Compound & Space group & Method & Volume [Å³/atom] & lab value \\
\hline
gallium osmium oxide GaOsO$_{4}$ & No. 113 & r2SCAN & 10 & - \\
ZrIBr & No. 11 & r2SCAN+rVV10 & 29 & - \\
manganese iron boride Mn$_{10}$Fe$_{10}$B$_{19}$ & No. 1 & r2SCAN & 8 & - \\
niobium gallium silicide NbGaSi & No. 153 & r2SCAN & 16 & - \\
potassium silver chloride K$_{2}$AgCl$_{3}$ & No. 194 & r2SCAN+rVV10 & 29 & - \\
lutetium rhenium boride Lu$_{2}$ReB$_{6}$ & No. 51 & r2SCAN & 10 & - \\
Pd2AgTe & Fm-3m & r2SCAN+rVV10 & 17 & - \\
Na2Mn3F12 & R3 & r2SCAN+U & 13 & - \\
PaPt2 & I4/mmm & r2SCAN & 20 & - \\
BaPt intermetallic & No. 194 & r2SCAN & 30 & volume = 30.01 Å³/atom (293 K, diffraction) \\
Rb2KNa3As2 & Pn-3m & r2SCAN & 28 & - \\
GaGeTe & No. 164 & r2SCAN+rVV10 & 28 & - \\
LaRu$_{2}$IrBe$_{2}$ intermetallic & No. 65 & r2SCAN & 15 & - \\
CsMo3O8 & P-3m1 & r2SCAN+U & 20 & - \\
cesium nickel oxide Cs$_{2}$NiO$_{3}$ & No. 15 & r2SCAN+U & 19 & - \\
calcium manganese oxide CaMn$_{4}$O$_{8}$ & No. 8 & r2SCAN & 11 & - \\
protactinium iron phosphide PaFe$_{2}$P$_{2}$ & No. 139 & r2SCAN & 14 & - \\
barium lanthanum cobalt oxide BaLaCoO$_{4}$ & No. 107 & r2SCAN+U & 14 & - \\
RbVMoCl6 & P-6c2 & r2SCAN+U+rVV10 & 29 & - \\
LiCN & No. 160 & r2SCAN & 12 & LiCN (Pnma): volume = 17.69 Å³/atom (diffraction) \\
FeMoO3 & Pnma & r2SCAN+U & 11 & - \\
scandium ruthenium arsenide Sc$_{4}$Ru$_{7}$As$_{6}$ & No. 229 & r2SCAN & 16 & - \\
Pd$_{7}$PrB & P4/nmm & r2SCAN+rVV10 & 16 & - \\
Ta6C3S & R-3m & r2SCAN+rVV10 & 14 & - \\
lutetium cobalt fluoride LuCoF$_{6}$ & No. 2 & r2SCAN+U & 14 & - \\
LuMoO4(OH) & P212121 & r2SCAN & 15 & - \\
potassium calcium chloride KCaCl$_{3}$ & No. 161 & r2SCAN+rVV10 & 29 & - \\
BaCoSiO4 & I-4 & r2SCAN+U & 17 & - \\
Ti$_{3}$Fe$_{3}$SiAs$_{2}$ & No. 189 & r2SCAN & 14 & - \\
PbV$_{3}$O$_{6}$(PO$_{4}$) & No. 1 & r2SCAN+U & 15 & - \\
Y2Ni6Zn11 & R-3m & r2SCAN & 14 & - \\
rubidium silver hafnium sulfide Rb$_{2}$Ag$_{2}$HfS$_{4}$ & No. 21 & r2SCAN+rVV10 & 27 & - \\